Calculations on a (001) slab of PdTe2 in #205 (16.9 Å film) with r²SCAN (remark: doubtful: it includes the strain energy of another functional's geometry) yield a surface energy of 0.3 J/m2.
Calculations on SrCaTi2O6 in #225 with AM05+U yield a shear modulus (Hill average) of 111.8 GPa and a Young's modulus (Hill average) of 277.6 GPa.
Calculations on the (11-20) surface of Ta2AsP in P-6m2 (10.0 Å film) with GGA-PBEsol yield a surface energy of 2.6 J/m2.
Calculations on a two-dimensional crystal of Sn2GeS2Se4 in #8 (1 layer) with DFT-LDA yield a calculated band gap of 0.3 eV.
With PET-MAD-S 1.6 (machine-learned potential), we obtain for InSn3 in #225 a volume of 27 Å³/atom.
Calculations on a (100) slab of TiCuAl4 in #129 (8.1 Å film) with GGA-PBE yield a density of states within about 0.2 eV of the Fermi level of 0.517 states/eV per atom.
With GGA-PBEsol, we obtain for a (11-20) slab of TaCu in #166 (9.7 Å film) a work function of 3.9 eV.
Calculations on MoCrS2Se2 in #156 with r2SCAN+rVV10 yield a bulk modulus of 49 GPa.
Calculations on a two-dimensional crystal of ZrSnS2Se2 in #10 (2 layers) with r2SCAN+rVV10+SOC (remark: doubtful) yield a density of states within about 0.2 eV of the Fermi level of 0.072 states/eV per atom.
With DFT-LDA, we obtain for a (100) slab of pyrite PdSe2 (6.2 Å film) a mean distance to the nearest neighbour of 2.452 Å, a distance between the film's outermost nuclei of 4.587 Å and a shortest distance between two atoms of 2.432 Å.
Calculations on a (001) slab of KAgSiO3 in #15 (10.0 Å film) with GGA-PBEsol yield a calculated smallest direct gap of 2.327 eV.
With MACE-MPA-0+D3(BJ) (machine-learned potential), we obtain for SnSiGe2O8 in #2 an elastic Debye temperature of 721.5 K.
With r2SCAN+rVV10, we obtain for a (010) slab of VWSi4 in #65 (11.7 Å film) (remark: doubtful: it includes the strain energy of another functional's geometry) a surface energy of 2.7 J/m2.
With HSE, we obtain for ordered Mg0.5Zn0.5O in #156 a calculated widest gap near the Fermi level of 3.517 eV and a calculated gap between filled and empty levels of 3.517 eV. Experiment gives Mg0.5Zn0.5O (alloy, P63mc) a band gap of 4.5 eV (film).
With DFT-LDA, we obtain for ICl3F12 in #8 (remark: doubtful) a mean electron effective mass of 3.82 m_e.
Calculations on a (110) slab of ordered Sn0.5Si0.5O2 in #20 (15.3 Å film) with RPBE yield an electron affinity of 5.4 eV.
With GGA-PBE, we obtain for Ga substituting for Ge (site 2 of 6) in Ge3Si in P3m1 (1 in 24) a substitution energy of 0.2 eV.
Calculations on a (110) film of BeFeNiSi (about 8 Å thick) with WC (remark: doubtful: a missing or small moment may come from starting with too little spin, or none) yield a density of states within about 0.2 eV of the Fermi level of 0.687 states/eV per atom.
With GGA-PBEsol, we obtain for a (110) slab of Fe2CoPd in #123 (7.6 Å film) a work function of 4.8 eV.
Calculations on the (11-20) surface of InGaAsSb in R3m (8.5 Å film) with MACE-MPA-0 (machine-learned potential) yield a surface energy of 0.3 J/m2.
Calculations on a (010) slab of ordered LiCl0.75Br0.25 in #12 (9.1 Å film) with r²SCAN (remark: doubtful: it includes the strain energy of another functional's geometry) yield a surface energy of 0.4 J/m2.
Calculations on RuCo2NiSi8 in #65 with GGA-PBEsol yield a density of states within about 0.4 eV of the Fermi level of 0.334 states/eV per atom.
With MACE-MPA-0 (machine-learned potential), we obtain for substitutional germanium on the arsenic site in chalcopyrite MgSiAs2 (1 in 16) a substitution energy of 1.0 eV.
Calculations on a sheet of SnSe2 with GGA-PBE yield a calculated band gap of 0.8 eV.
With GGA-PBE, we obtain for Pd in #225 (remark: doubtful) a density of states within about 0.4 eV of the Fermi level of 1.566 states/eV per atom.
Calculations on substitutional niobium on the tungsten site in alpha-WO3 in #130 (1 in 8) with DFT-LDA (remark: doubtful) yield a net spin moment of the cell of 0.380 μB and a largest spin moment on one atom of 0.044 μB.
Calculations on neutral interstitial boron in HfWN2 in #187 (32-atom cell, from the pure elements) with SevenNet-0 (machine-learned potential) yield a formation energy of -2.2 eV.
Calculations on a (110) slab of fluorite-type Al2Cu in #225 (4.0 Å film) with DFT-LDA (remark: doubtful: it includes the strain energy of another functional's geometry) yield a surface energy of 1.5 J/m2.
Calculations on substitutional indium on the mercury site (next to 3 S and 1 Te) in Hg3S2Te in #156 (1 in 12) with PET-OMat-S+D3(BJ) (machine-learned potential) yield a substitution energy of -0.7 eV.
Calculations on substitutional platinum on the nickel site in NiSi2 in #225 (1 in 8) with GGA-PBE yield a density of states within about 0.4 eV of the Fermi level of 0.286 states/eV per atom.
With r²SCAN, we obtain for ScIn2AlGa2N6 in #8 a lattice constant a of 12.20 Å, a lattice constant b of 3.330 Å and a lattice constant c of 7.952 Å.
Calculations on a thin (010)-oriented layer of ZrO2 (about 8 Å thick) with revPBE yield an electron affinity of 1.5 eV.